Simulation summary

compound  space group  case  method  remark  result  measured
orthorhombic LaPt2GeSi  Pmm2  (100) plane strained biaxially by +4.5%, remaining dimensions unchanged  DFT (PBEsol)  -  average nearest-neighbor distance 2.686 Å; shortest center-to-vertex distance in the Si coordination polyhedron 2.498 Å; first-shell Si bond distance (max.) 2.586 Å  -
tetragonal MoNbN2  I41/amd  -  MACE-MPA-0 (machine-learned potential)  -  cell volume per atom 10.8 Å³ per atom  -
tetragonal TaNbN2  P4/mmm  -  DFT (LDA)  -  ⟨v_F⟩ 8.594 10⁵ m/s  -
tetragonal Zn7S5Se2  I-4m2  -  DFT (PBEsol)  -  ΔH_f -0.77 eV atom⁻¹  -
2H-GaAs  -  -  WC  -  C33 152.7 GPa; C44 33.08 GPa; Poisson's ratio ν_H in the Hill approximation 0.258; Vickers hardness H_V from an empirical formula 6.178 GPa; polycrystalline P-wave velocity 4.902 km/s; polycrystalline transverse sound velocity 2.800 km/s  GaAs (F-43m): Poisson's ratio 0.24, longitudinal speed of sound 5150 m/s, or 5.15 km/s, transverse speed of sound 3.35 km/s (single crystal, 300 K, piezoelectrically active shear mode); GaAs (zinc blende, F-43m): microindentation hardness 721 kgf/mm² (20 g load, PMT-3 microhardness tester)
Tl3AsS3  R3m  +2% biaxial strain in the (11-20) plane  DFT (PBEsol)  without LO-TO splitting  highest-frequency Γ mode without LO–TO splitting 342 cm⁻¹  unstrained Tl3AsS3 (R3m): highest zone-centre phonon 357 cm⁻¹ (powder, 77 K, infrared absorption)
Al2SeS  -  nanosheet  DFT (PBEsol)  doubtful  average nearest-neighbor distance 2.380 Å  -
TiGeO4  Cmmm  -  hybrid DFT (HSE06)  -  theoretical E_g (direct) 2.703 eV  -
cubic Li2AuAs  Fm-3m  -  DFT (PBEsol)  -  electronic density of states near the Fermi level (within about 0.2 eV) 0.284 states/eV per atom; ⟨v_F⟩ 9.545 10⁵ m/s  -
hexagonal HgS  P63mc  -  Stillinger-Weber (force field)  -  lowest optical phonon frequency at Γ (imaginary shown as negative) 38.08 cm⁻¹  -
rock salt ZnSe  -  -  HSEsol  -  theoretical band gap E_g 0.00 eV  ZnSe (F-43m): band gap 2.7 eV (p-type)
trigonal Cd2HgZn3S6  P3m1  -  MACE-MPA-0+D3(BJ) (machine-learned potential)  -  VRH shear modulus G 19.29 GPa; modulus of elasticity (Hill average) 52.62 GPa; C11 90.28 GPa; C12 52.32 GPa; C13 45.12 GPa; C33 118.2 GPa  -